PBE gives WVSi2 in #26 a mean atomic volume of 13.9 Å³ per atom.
BLYP+D4 predicts that cubic LaAlO3 in #221 (under biaxial strain of +0.75% in the (001) plane) (remark: without LO-TO splitting) has a maximum zone-center phonon frequency (no LO-TO splitting) of 669 cm⁻¹.
HSE06@PBE gives InGaAl2Se6 in #146 (shear strain of +3.38% between the [0001] and [1-100] directions) a theoretical smallest valence-to-conduction band gap at the same k-point of 1.121 eV.
PBEsol gives Zr3Ti3In2C2 in #115 (remark: doubtful: it includes the strain energy of another functional's geometry) an E_f of -0.57 eV/atom.
PBEsol gives Ta2TiC3 in Immm a density of electronic states g(E) within roughly 0.2 eV on either side of the Fermi level of 0.310 states/eV per atom.
r2SCAN predicts that CaAu3 in #139 has a density of electronic states g(E) within roughly 0.2 eV on either side of the Fermi level of 0.317 states/eV per atom and an avg. Fermi velocity vF of 9.675 10⁵ m/s.
SevenNet-0 (machine-learned potential) gives Ga2BiAlO6 in #8 a mean atomic volume of 12.4 Å³ per atom.
PET-OMat-S+D3(BJ) (machine-learned potential) predicts that wurtzite InN in P63mc has a GH of 56.57 GPa, a Young's modulus (Voigt–Reuss–Hill average) of 148.0 GPa, a stiffness matrix element C11 of 211.0 GPa, a stiffness matrix element C12 of 96.62 GPa, a stiffness matrix element C13 of 84.03 GPa and a stiffness matrix element C33 of 205.1 GPa. When it is measured, the C12 is 104 GPa (298 K). When InN (P63mc) is measured, the C11 is 225 GPa (film, grazing-incidence inelastic x-ray scattering), the C13 is 108 GPa (film, grazing-incidence inelastic x-ray scattering) and the C33 is 265 GPa (film, grazing-incidence inelastic x-ray scattering).
r2SCAN predicts that Ru2GeSi in P21 has a mean atomic volume of 13.7 Å³ per atom.
r2SCAN predicts that CsCl-type LuHg has a mean atomic volume of 23.8 Å³ per atom. Experiment gives it a volume of 23.46 Å³/atom (diffraction).
PBEsol gives SrHfO3 in #127 a mean atomic volume of 13.5 Å³ per atom.
PBE predicts that PbCdTe2O6 in #6 (remark: doubtful: it includes the strain energy of another functional's geometry) has an E_f of -1.01 eV/atom.
MACE-MPA-0 (machine-learned potential) gives FePdAgIn in #216 (remark: without LO-TO splitting) a maximum zone-center phonon frequency (no LO-TO splitting) of 161 cm⁻¹.
PBE gives InScO3 in #161 a harmonic mean of the directional hole effective masses of 1.829 m_0.
PBEsol gives Cu4O2SeS in #3 (under biaxial strain of -2.25% in the (001) plane, other dimensions fixed) an avg. NN distance rNN of 2.013 Å, a shortest S nearest-neighbour distance of 2.246 Å and a longest S–neighbour distance in the first coordination sphere of 2.250 Å.
LDA gives MgZn4O5 in R3m (+4.5% biaxial strain in the (0001) plane, other dimensions held) a harmonic mean of the directional hole effective masses of 0.409 m_0.
r2SCAN predicts that LiBPbO4 in I-4 has an E_f of -1.80 eV/atom.
PBE+U predicts that Eu2FeAl8 in #123 has a mean atomic volume of 19.2 Å³ per atom.
PBE predicts that NaLiClBr in #160 has an a-axis length of 3.951 Å, a lattice parameter c of 19.55 Å, a theoretical density of 2.738 g/cm³, an avg. NN distance rNN of 2.744 Å, a shortest Na nearest-neighbour distance of 2.817 Å and a longest Na–neighbour distance in the first coordination sphere of 2.955 Å.
LAK gives ordered Hf0.5Zr0.5O2 in #65 (uniaxially strained by +3% along [001]) an E(ε) − E(0) of 12.65 meV per atom and an applied uniaxial stress (σ > 0 for tension) of 10.66 GPa.
LDA predicts that B1 ZnO has a mean atomic volume of 9.4 Å³ per atom. In the lab, ZnO (P63mc) shows a volume of 11.90 Å³/atom (298 K, diffraction).
r2SCAN predicts that ordered Sn0.5Ge0.5 in #186 has a bulk modulus B0 of 55 GPa.
PBEsol predicts that zincblende SnC has a mean atomic volume of 15.9 Å³ per atom.
PBE+U gives Sr4CoMoO8 in Cmmm an a-axis length of 5.605 Å, a cell length b of 12.77 Å and a lattice parameter c of 5.603 Å.